Calculated properties

Mn3Rh4Zn [#47]
functional: DFT-r2SCAN
magnetic moment: 0.00 μB/atom

FeCu6Zn12 [#148]
functional: DFT-r2SCAN
magnetic moment: 0.00 μB/atom

LiCaCd2F8 [Pmmm]
functional: DFT-r2SCAN
magnetic moment: 0.08 μB/atom

VAl5 [#182]
functional: DFT-r2SCAN
magnetic moment: 0.00 μB/atom

Cr4TiTe8 [#164]
functional: r2SCAN+rVV10
magnetic moment: 0.89 μB/atom

WFe3Ir4 [#12]
functional: DFT-r2SCAN
magnetic moment: 0.39 μB/atom

CuSeO3 [P21/m]
functional: r2SCAN+U+rVV10
magnetic moment: 0.00 μB/atom
measured: CuSeO3 (Pnma): saturation moment per atom 0.16 μB (powder, SQUID magnetometry in 1 T)

KLiMnBr4 [#11]
functional: r2SCAN+U+rVV10
magnetic moment: 0.00 μB/atom

ordered YTa0.5Nb0.5Si [#115]
functional: DFT-r2SCAN
magnetic moment: 0.22 μB/atom

PbCu4(AsO4)3 [#2]
functional: DFT-r2SCAN
magnetic moment: 0.10 μB/atom

Ba3La2Cr2Ti3O15 [#65]
functional: r2SCAN+U
magnetic moment: 0.00 μB/atom

Mn2Ni5As3 [Cmc21]
functional: DFT-r2SCAN
magnetic moment: 0.73 μB/atom

Rh2PtGa3 [#164]
functional: DFT-r2SCAN
magnetic moment: 0.06 μB/atom

FrNiGaF6 [Imma]
functional: r2SCAN+U
magnetic moment: 0.00 μB/atom

MnCo5 [#12]
functional: DFT-r2SCAN
magnetic moment: 2.15 μB/atom

Tl3USe3 [P21/m]
functional: r2SCAN+rVV10
magnetic moment: 0.41 μB/atom

Li4CrW3O12 [P1]
functional: r2SCAN+U
magnetic moment: 0.00 μB/atom

Mg14CoAlO16 [#47]
functional: r2SCAN+U
magnetic moment: 0.00 μB/atom

VNi2Ru [#123]
functional: DFT-r2SCAN
magnetic moment: 0.18 μB/atom

PbNi(SeO4)2 [#148]
functional: r2SCAN+U
magnetic moment: 0.17 μB/atom

CoHfF6 [#148]
functional: r2SCAN+U
magnetic moment: 0.00 μB/atom

CaFe2SiP [#107]
functional: DFT-r2SCAN
magnetic moment: 1.00 μB/atom

MoO(SO4) [P-1]
functional: r2SCAN+U
magnetic moment: 0.00 μB/atom

SrLa3Rh4O12 [#6]
functional: DFT-r2SCAN
magnetic moment: 0.05 μB/atom